Within r2SCAN+rVV10, an atomically thin sheet of InS (P6$_{3}$/mmc, hexagonal) (3 layers) is found to have a directional harmonic mean hole mass ⟨1/m$_{h}$*⟩⁻¹ of 7.689 m0.

Within DFT-PBE, a neutral Te vacancy in CdZnSeTe (R3m) (28-atom cell) is found to have an average outward movement of the atoms coordinating the defect site of -0.102 Å and a largest displacement magnitude among host-lattice atoms of 1.442 Å.

Cl substituting for S (site 4 of 4) in TaMo3S8 (P-6m2) (1 in 24) was studied in SevenNet-l3i5 (machine-learned potential) (remark: doubtful: it includes the strain energy of another functional's geometry), where its substitution energy equals 0.25 eV.

In substituting for Si in Zn2SiO4 (I-42d) (1 in 4) was studied in DFT-PBEsol, where its substitution energy equals 6.85 eV.

Within DFT-PBEsol, Lu-site Ta in AuCu3-type LuGa$_{3}$ (12.5% Ta) (remark: doubtful: the k-mesh, or the interpolation on it, may be too coarse) is found to have a density of states N(E) averaged over approximately E$_{F}$ ± 0.4 eV of 0.297 states/eV per atom.

a hexagonal Li$_{3}$P(11$\bar{2}$0) slab (8.5 Å film) was studied in HSE06@PBE, where its CBM depth below vacuum equals 2.80 eV.

A neutral Cs vacancy (site 2 of 3) in Cs3SbAsI9 (P3m1) (28-atom cell) was studied in DFT-PBE, where its average outward movement of the atoms coordinating the defect site equals 0.024 Å and its largest displacement magnitude among host-lattice atoms equals 0.143 Å.

Within DFT-PBE, the (100) surface of Th2S3-type Ti2O3 (Pnma) (3.9 Å film) is found to have an ionization energy of 4.51 eV.

Within optB86b-vdW, the (110) surface of B2 NiAl (Pm-3m) (4.0 Å film) is found to have an E$_{vac}$ − E$_{F}$ of 4.90 eV. Measurements on it find a work function of 4.81 eV (CsCl structure (B2), (110) face, photoemission low-energy cutoff).

Within r2SCAN+D3(BJ), an atomically thin sheet of Cu$_{2}$TeS$_{2}$Se$_{2}$ (Fmm2, orthorhombic) (1 layer) (remark: doubtful) is found to have a CBM depth below vacuum of 5.13 eV.

chalcopyrite CuTlSe$_{2}$ was studied in PET-OMat-S (machine-learned potential), where its mean atomic volume equals 26.6 Å^3/atom. In the lab, CuTlSe2 (I-42d) shows a volume of 24.81 Å³/atom (diffraction).

Within DFT-PBEsol, a hcp Al(10$\bar{1}$0) slab (P6$_{3}$/mmc, hexagonal) (12.3 Å film) is found to have an E$_{vac}$ − E$_{F}$ of 4.10 eV. Experiment gives Al (α-Al, fcc, Fm-3m) a work function of 4.28 eV.

Within DFT-PBE, a Tl(11$\bar{2}$0) slab (P6$_{3}$/mmc, hexagonal) (6.9 Å film) is found to have an E$_{vac}$ − E$_{F}$ of 3.68 eV. As measured, Tl (P63/mmc) has a work function of 3.84 eV (contact potential difference).

Within DFT-PBE, CaMgF$_{4}$ (P4/mmm, tetragonal) is found to have a mean atomic volume of 12.2 Å^3/atom.

Within DFT-PBE, a neutral vacancy on the Si sublattice (site 1 of 2) in GeSi$_{5}$N$_{8}$ (I$\bar{4}$, tetragonal) (28-atom cell) is found to have an average outward movement of the atoms coordinating the defect site of 0.121 Å and a largest displacement magnitude among host-lattice atoms of 0.197 Å.

Within PET-MAD-S 1.6 (machine-learned potential), a ZrTi$_{2}$N$_{3}$(001) slab (Immm, orthorhombic) (13.9 Å film) is found to have a surface energy γ of 3.14 J m-2.

Within r2SCAN+D3(BJ), an atomically thin sheet of Mo$_{2}$SSe$_{3}$ (Pmn2$_{1}$, orthorhombic) (2 layers) (remark: doubtful) is found to have an ionization energy of 5.65 eV.

Hf$_{3}$SiO$_{8}$ (R$\bar{3}$, rhombohedral) was studied in MACE-MPA-0 (machine-learned potential) (remark: doubtful), where its formation energy per atom equals -3.32 eV atom⁻¹.

Zn4Te3Se (P-43m) was studied in DFT-PBEsol, where its formation energy per atom equals -0.45 eV atom⁻¹.

Within rev-vdW-DF2, a neutral vacancy on the Ta sublattice in TaSSe (P6$_{3}$mc, hexagonal) (24-atom cell, from the pure elements) (remark: doubtful: it includes the strain energy of another functional's geometry) is found to have an E$_{form}$ of 4.31 eV.

A thin film exposing the (100) face of NiSi (about 10 Å thick) was studied in DFT-PBE, where its density of states N(E) averaged over approximately E$_{F}$ ± 0.2 eV equals 0.412 states/eV per atom.

Within DFT-PBEsol, a ScCoSi(010) slab (Pnma, orthorhombic) (3.9 Å film) is found to have a density of states N(E) averaged over approximately E$_{F}$ ± 0.2 eV of 0.926 states/eV per atom.

Within PET-OMat-S+D3(BJ) (machine-learned potential), In$_{2}$GaAs$_{3}$ (Cc, monoclinic) is found to have a mean atomic volume of 26.6 Å^3/atom.

A thin film exposing the (001) face of Au$_{3}$Ag$_{2}$ (about 7 Å thick ({110} on the underlying cubic axes), with Cd for the outermost Ag) was studied in DFT-PBEsol, where its density of states N(E) averaged over approximately E$_{F}$ ± 0.2 eV equals 0.426 states/eV per atom.